{"formula": "CuPt-ordered InGaP₂", "sg": "R3m, #160", "case": "(10-10)-plane biaxial strain: +1%", "xc": "GFN1-xTB (tight binding)", "strain energy [meV/atom]": 1.928, "average in-plane stress (tensile positive) [GPa]": 1.276}
{"formula": "AlZr", "sg": "P-3m1, #164", "xc": "PET-OMat-S (machine-learned potential)", "average volume per atom [Å3/atom]": 20}
{"formula": "MgS", "sg": "P63mc", "xc": "PBEsol", "lowest q = 0 optical phonon frequency ν_opt (minus sign if imaginary) [1/cm]": 33.89}
{"formula": "Mg₂GeSe₄", "sg": "I-42m, #121", "xc": "r2SCAN", "enthalpy of formation [eV atom⁻¹]": -1.0}
{"formula": "Hf₂TaRu", "sg": "P4/mmm, #123", "xc": "PBEsol", "bulk modulus B0 [GPa]": 174}
{"formula": "Zn₃CdS₄", "sg": "P-43m, #215", "xc": "HISS", "remark": "doubtful: it includes the strain energy of another functional's geometry", "excess enthalpy over a mechanical mixture of F-43m ZnS and F-43m CdS [meV/atom]": 16.40}
{"formula": "tin(IV) oxide", "sg": "Pnma, #62", "xc": "PBEsol", "static εr": 10, "measured": "SnO2 (cassiterite, P42/mnm): static permittivity = 14 (natural mineral, dielectric-liquid separation method)"}
{"formula": "Mg₇Sb", "sg": "P-6m2, #187", "xc": "OFR2", "average volume per atom [Å3/atom]": 22}
{"formula": "half-Heusler ZrRuTe", "xc": "N12", "enthalpy of formation [eV atom⁻¹]": -0.7}
{"formula": "Ti₃NbPd₂", "sg": "P4/mmm, #123", "xc": "r2SCAN", "density of states N(E) averaged over approximately EF ± 0.4 eV [states/eV per atom]": 1.181}
{"formula": "MnCo2Pt", "sg": "P4/mmm", "xc": "PBEsol", "density of states N(E) averaged over approximately EF ± 0.2 eV [states/eV per atom]": 1.576, "mean carrier speed at the Fermi energy [10⁵ m/s]": 2.526, "spin polarization near the Fermi level [%]": 57.55, "G_VRH [GPa]": 141.0, "Young's modulus E in the Hill approximation [GPa]": 346.3, "elastic tensor component C11 [GPa]": 393.7}
{"formula": "SrO2", "sg": "Cmcm", "case": "+2.25% uniaxial strain along [001]", "xc": "r2SCAN", "average volume per atom [Å3/atom]": 18, "measured": "unstrained SrO2 (I4/mmm): volume = 13.76 Å³/atom (diffraction)"}
{"formula": "RbLi₂F₃", "sg": "I4/mmm, #139", "xc": "r2SCAN+D3(BJ)", "static εr": 7}
{"formula": "Sr₄Au₄As₃P", "sg": "Imm2, #44", "case": "-1.5% (001) biaxial strain, out-of-plane dimension fixed", "xc": "r2SCAN", "strain energy [meV/atom]": 3.343, "average in-plane stress (tensile positive) [GPa]": -1.422}
{"formula": "AgCd₂GaSeS₃", "sg": "Cm, #8", "xc": "r2SCAN", "orientationally averaged electronic relative permittivity εr,∞": 6.098, "static refractive index n(0) averaged over directions": 2.469}
{"formula": "AgAlO2", "sg": "P63/mmc", "xc": "evGW0@PBEsol", "computed bandgap [eV]": 2.9, "measured": "AgAlO2 (β, cristobalite type): band gap = 2.95 eV"}
{"formula": "In5AlN3P3", "sg": "P3m1", "xc": "r2SCAN", "lowest q = 0 optical phonon frequency ν_opt (minus sign if imaginary) [1/cm]": 35.63}
{"formula": "aluminum monophosphide", "sg": "I4mm, #107", "xc": "OFR2", "average volume per atom [Å3/atom]": 17}
{"formula": "K₂PbSe₂O₈", "sg": "R-3m, #166", "case": "(11-20)-plane biaxial strain: -1.6%", "xc": "PBEsol+D3", "strain energy [meV/atom]": 2.017, "average in-plane stress (tensile positive) [GPa]": -1.373}
{"formula": "SrMg₂P₂", "sg": "I4/mmm, #139", "xc": "PET-OMat-S (machine-learned potential)", "average volume per atom [Å3/atom]": 23}
{"formula": "KAlTe₂", "sg": "C2, #5", "xc": "r2SCAN", "computed lowest direct bandgap [eV]": 2.846}
{"formula": "Ta₂Nb", "sg": "I4/mmm, #139", "xc": "LDA", "computed bandgap [eV]": 0.0}
{"formula": "V₃Mo₂Pd", "sg": "P4/mmm, #123", "xc": "HSE06", "computed bandgap [eV]": 0.0}
{"formula": "Y₂CuAg", "sg": "Amm2, #38", "xc": "SOGGA", "density of states N(E) averaged over approximately EF ± 0.2 eV [states/eV per atom]": 0.882, "mean carrier speed at the Fermi energy [10⁵ m/s]": 3.156}